Relaxed structures from a DFT study of Gd on Ga's site in GaP (F-43m)

They can include metastable forms and reference structures, such as a clean host or a free molecule. Learned potentials proposed many of the starting structures, and made any amorphous part.

A periodic cell (Ga26GdP27, charge +1, net moment 1 μB), relaxed in DD-RSH-CAM with forces of up to 0.11 eV/Å left:
54
Lattice="-8.178 0 8.178 0 8.178 8.178 -8.178 8.178 0" pbc="T T T"
Ga -5.48 2.821 2.699
Ga -2.824 0.163 2.811
Ga -8.212 5.396 2.859
P -4.098 4.134 4.079
P -6.828 6.852 4.081
P -9.533 9.601 4.122
Ga -5.365 0.163 5.356
Ga -5.474 5.474 5.444
Ga -8.178 2.663 5.529
Ga -2.718 2.812 5.458
Ga -10.885 5.459 5.472
Ga -8.19 8.199 5.46
P -6.82 4.101 6.809
P -9.535 6.829 6.821
P -4.117 6.844 6.805
P -12.23 9.603 6.822
P -6.828 9.567 6.816
P -9.521 12.354 6.834
Ga -13.498 5.397 8.145
Ga -10.829 2.665 8.179
Ga -5.477 2.732 8.17
Ga -2.845 5.427 8.169
Ga -8.18 5.454 8.176
Ga -10.895 8.2 8.167
Ga -5.475 8.196 8.177
Ga -8.188 10.935 8.168
Gd -8.047 15.709 8.312
P -9.545 4.1 9.536
P -6.825 6.827 9.53
P -12.272 6.851 9.529
P -14.986 9.569 9.541
P -9.538 9.567 9.528
P -4.141 9.601 9.525
P -6.859 12.369 9.497
P -12.312 12.226 9.559
P -9.929 14.765 9.905
Ga -8.182 2.729 10.876
Ga -10.909 5.474 10.883
Ga -5.469 5.471 10.886
Ga -13.614 8.236 10.918
Ga -8.178 8.196 10.881
Ga -10.906 10.899 10.909
P -9.549 6.844 12.241
P -6.83 9.599 12.217
P -14.975 12.225 12.22
P -12.239 9.538 12.295
P -12.263 14.988 12.271
P -9.554 12.185 12.352
Ga -8.183 5.427 13.511
Ga -13.625 10.899 13.627
Ga -10.868 8.207 13.667
P -14.63 14.769 14.609
P -12.183 12.185 14.98
P -9.444 9.427 15.095

A periodic cell (Ga26GdP27), relaxed in DD-RSH-CAM:
54
Lattice="-8.178 0 8.178 0 8.178 8.178 -8.178 8.178 0" pbc="T T T"
Ga -5.463 2.756 2.717
Ga -2.778 0.04 2.763
Ga -8.194 5.406 2.792
P -4.095 4.112 4.083
P -6.825 6.838 4.077
P -9.546 9.561 4.086
Ga -5.414 0.04 5.4
Ga -2.73 2.749 5.446
Ga -5.461 5.477 5.443
Ga -8.188 8.195 5.448
Ga -8.178 2.727 5.469
Ga -10.903 5.464 5.453
P -6.816 4.112 6.807
P -9.543 6.829 6.813
P -4.095 6.832 6.81
P -12.268 9.562 6.809
P -6.821 9.551 6.814
P -9.543 12.289 6.812
Ga -10.889 2.727 8.181
Ga -5.443 2.761 8.162
Ga -13.563 5.405 8.164
Ga -2.798 5.41 8.164
Ga -8.18 5.467 8.176
Ga -10.907 8.195 8.168
Ga -5.457 8.191 8.179
Ga -8.185 10.917 8.171
Gd -8.086 16.088 8.269
P -9.548 4.112 9.541
P -12.278 6.837 9.532
P -6.816 6.827 9.539
P -9.542 9.551 9.536
P -4.101 9.565 9.537
P -12.29 12.25 9.542
P -6.829 12.297 9.527
P -14.89 9.688 9.64
P -9.782 14.793 9.753
Ga -8.191 2.76 10.911
Ga -10.911 5.477 10.897
Ga -5.456 5.463 10.9
Ga -13.601 8.218 10.932
Ga -8.177 8.191 10.9
Ga -10.902 10.911 10.902
P -14.991 12.25 12.243
P -9.545 6.833 12.263
P -12.248 9.554 12.286
P -6.82 9.565 12.257
P -9.544 12.235 12.307
P -12.268 15.008 12.266
Ga -8.189 5.41 13.558
Ga -10.896 8.207 13.639
Ga -13.632 10.911 13.631
P -14.777 14.791 14.753
P -9.56 9.591 14.978
P -12.227 12.234 14.991

A periodic cell (Ga26GdP27, charge -1, net moment 1 μB), relaxed in DD-RSH-CAM:
54
Lattice="-8.178 0 8.178 0 8.178 8.178 -8.178 8.178 0" pbc="T T T"
Ga -5.404 5.408 0.008
Gd -8.105 8.096 0.072
Ga -5.451 2.733 2.728
Ga -2.753 0.014 2.758
Ga -0.01 2.77 2.761
Ga -8.171 5.41 2.771
P -4.086 4.105 4.093
P -6.814 6.837 4.084
P -9.538 9.553 4.091
Ga -5.42 0.013 5.426
Ga -0.006 5.417 5.42
Ga -8.167 2.749 5.451
Ga -10.893 5.463 5.463
Ga -5.448 5.473 5.451
Ga -8.172 8.187 5.456
Ga -10.901 10.906 5.454
P -6.804 4.119 6.813
P -9.533 6.834 6.823
P -4.081 6.832 6.818
P -12.263 9.554 6.817
P -6.807 9.557 6.816
P -9.536 12.274 6.819
Ga -10.904 2.749 8.19
Ga -5.418 2.77 8.166
Ga -2.76 5.416 8.17
Ga -8.172 5.463 8.184
Ga -10.9 8.187 8.183
Ga -5.446 8.188 8.182
Ga -8.175 10.906 8.182
P -12.27 6.835 9.543
P -6.811 6.835 9.545
P -9.539 9.557 9.55
P -4.083 9.558 9.545
P -12.271 12.277 9.544
P -6.815 12.279 9.542
P -9.542 4.118 9.553
P -14.837 9.745 9.696
P -9.708 14.825 9.708
Ga -10.904 5.473 10.909
Ga -5.452 5.462 10.903
Ga -13.595 8.204 10.938
Ga -8.174 8.188 10.911
Ga -10.899 10.919 10.912
P -9.536 6.832 12.277
P -12.248 9.557 12.285
P -6.811 9.558 12.275
P -14.989 12.279 12.263
P -9.535 12.267 12.299
P -12.261 15.007 12.272
Ga -10.904 8.2 13.63
Ga -13.622 10.919 13.634
P -14.821 14.824 14.829
P -9.618 9.664 14.917
P -12.233 12.264 14.999

A periodic cell (Ga26GdP27, charge -2), relaxed in DD-RSH-CAM with forces of up to 0.16 eV/Å left:
54
Lattice="-8.178 0 8.178 0 8.178 8.178 -8.178 8.178 0" pbc="T T T"
Ga -0.158 2.649 2.765
P -6.833 6.828 4.046
P -4.097 4.103 4.084
P -9.643 9.481 4.105
Ga -5.448 5.492 5.441
Ga -8.21 8.159 5.436
Ga -10.922 10.877 5.444
Ga -8.165 13.616 5.478
P -12.262 9.477 6.724
P -6.795 4.103 6.777
P -9.553 6.778 6.801
P -4.06 6.824 6.825
P -6.835 9.526 6.798
P -9.559 12.26 6.797
Ga -5.393 2.67 8.036
Ga -10.919 8.156 8.147
Ga -8.186 5.415 8.172
Ga -5.457 8.173 8.169
Ga -8.2 10.899 8.158
Ga -10.865 13.626 8.194
Gd -15.853 8.565 8.672
P -12.261 12.255 9.444
P -12.307 6.822 9.522
P -6.827 6.795 9.527
P -9.556 9.522 9.522
P -4.096 9.541 9.535
P -6.834 12.273 9.521
P -9.542 15.011 9.496
P -9.583 4.104 9.557
P -14.406 10.192 10.124
Ga -10.914 5.488 10.908
Ga -8.184 8.17 10.9
Ga -10.937 10.905 10.87
Ga -5.464 10.909 10.893
Ga -13.682 13.516 10.856
Ga -8.241 13.632 10.866
Ga -10.931 16.271 10.867
Ga -13.523 8.201 11.004
P -9.56 12.261 12.245
P -12.33 14.935 12.207
P -9.533 6.823 12.295
P -6.821 9.542 12.261
P -15.099 12.241 12.257
P -12.162 9.533 12.369
Ga -13.667 10.905 13.587
Ga -8.201 10.921 13.622
Ga -10.938 13.621 13.597
Ga -13.674 16.268 13.604
Ga -10.794 8.209 13.738
P -12.291 12.255 14.971
P -15.042 14.996 14.985
P -9.468 9.606 15.066
Ga -10.913 10.919 16.332
Ga -13.668 13.629 16.292

A periodic cell (Ga26GdP27, charge -4), relaxed in DD-RSH-CAM with forces of up to 0.14 eV/Å left:
54
Lattice="-8.178 0 8.178 0 8.178 8.178 -8.178 8.178 0" pbc="T T T"
Ga -5.737 8.072 2.424
Ga -5.451 2.733 2.727
Ga -8.229 5.506 2.724
Ga -0.166 2.722 2.872
P -4.069 4.094 4.105
P -6.821 6.791 4.138
P -9.616 9.453 4.139
Ga -5.453 5.46 5.475
Ga -8.185 8.114 5.483
Ga -10.861 10.892 5.465
P -12.18 9.466 6.717
P -6.8 4.038 6.766
P -9.536 6.708 6.814
P -4.041 6.801 6.829
P -6.818 9.517 6.824
P -9.505 12.294 6.828
Ga -13.573 10.78 8.014
Ga -13.631 5.517 8.125
Ga -8.155 5.336 8.191
Ga -10.862 8.118 8.157
Ga -5.441 8.139 8.182
Ga -8.154 10.919 8.196
Ga -10.787 13.684 8.248
Gd -15.914 8.985 8.695
P -12.219 12.244 9.395
P -9.59 4.04 9.547
P -12.203 6.791 9.526
P -6.815 6.755 9.541
P -9.524 9.517 9.534
P -4.087 9.527 9.55
P -9.422 15.11 9.487
P -6.8 12.319 9.55
P -14.411 10.488 10.192
Ga -13.685 13.417 10.841
Ga -10.883 5.46 10.9
Ga -8.167 8.143 10.916
Ga -10.999 10.845 10.869
Ga -10.905 16.248 10.874
P -12.382 9.411 12.147
P -9.588 12.229 12.198
P -12.338 14.908 12.193
P -9.519 6.8 12.313
P -6.798 9.525 12.273
P -15.113 12.301 12.367
Ga -13.655 10.842 13.534
Ga -10.951 8.229 13.571
Ga -8.243 10.891 13.601
Ga -10.947 13.576 13.582
Ga -13.642 16.258 13.64
Ga -16.266 13.744 13.785
P -9.598 9.545 14.929
P -12.335 12.237 14.946
P -15.035 15.167 15.155
Ga -10.935 10.888 16.279

A periodic cell (Ga26GdP27, charge -3, net moment 1 μB), relaxed in DD-RSH-CAM with forces of up to 0.15 eV/Å left:
54
Lattice="-8.178 0 8.178 0 8.178 8.178 -8.178 8.178 0" pbc="T T T"
Ga -5.522 8.121 2.65
Ga -0.147 2.699 2.83
P -4.084 4.102 4.089
P -6.841 6.798 4.094
P -9.625 9.47 4.119
Ga -10.89 10.89 5.449
Ga -5.457 5.472 5.459
Ga -8.198 8.139 5.462
P -12.214 9.48 6.722
P -6.806 4.066 6.771
P -9.547 6.744 6.805
P -4.057 6.808 6.824
P -6.826 9.524 6.811
P -9.533 12.282 6.81
Ga -5.414 2.624 8.028
Ga -10.885 8.142 8.15
Ga -8.172 5.377 8.179
Ga -5.45 8.157 8.173
Ga -8.175 10.916 8.175
Ga -10.837 13.651 8.22
Gd -15.887 8.781 8.697
P -12.254 12.242 9.421
P -9.583 4.061 9.548
P -12.25 6.8 9.51
P -6.822 6.776 9.532
P -9.537 9.526 9.526
P -4.093 9.537 9.54
P -6.816 12.3 9.536
P -9.488 15.056 9.485
P -14.397 10.311 10.187
Ga -10.894 5.473 10.897
Ga -8.178 8.159 10.905
Ga -10.972 10.873 10.87
Ga -5.46 10.912 10.898
Ga -13.667 13.494 10.856
Ga -8.238 13.66 10.872
Ga -10.916 16.264 10.865
P -9.574 12.24 12.218
P -12.325 14.933 12.209
P -9.525 6.809 12.299
P -12.273 9.461 12.258
P -6.812 9.534 12.266
P -15.091 12.287 12.315
Ga -13.656 10.872 13.561
Ga -8.23 10.898 13.611
Ga -10.94 13.59 13.588
Ga -13.658 16.273 13.627
Ga -10.876 8.212 13.651
Ga -16.3 13.691 13.724
P -9.539 9.559 14.991
P -12.312 12.246 14.958
P -15.04 15.093 15.076
Ga -10.924 10.896 16.296
Ga -13.658 13.666 16.293
